DFT (PBE) predicts that the (11-20) Al2CTe surface (space group R3m) (7.3 Å slab) (remark: doubtful: it includes the strain energy of another functional's geometry) has a surface energy of 0.42 J/m^2. HSE06@PBE gives a Te_Se center (site 4 of 4) in In3GaSe4 (space group P3m1) (1/16 substitution) a calculated largest energy gap near the Fermi level of 0.922 eV and a calculated energy gap between occupied and unoccupied states of 0.922 eV. DFT (PBE) predicts that the (100) surface of AuSn2Sb2 (space group Aea2) (6.6 Å film) (remark: doubtful: it includes the strain energy of another functional's geometry) has a surface energy of 0.34 J/m^2. Experimentally, MoSSe (P3m1) has an optical gap of 1.78 eV (film, 1 layer, 0 K, photoluminescence of the neutral exciton). vdW-DF-cx gives In substituting for Mo (site 1 of 2) in MoSSe (space group P-1) (1 in 8) (remark: doubtful) a calculated largest energy gap near the Fermi level of 0.398 eV.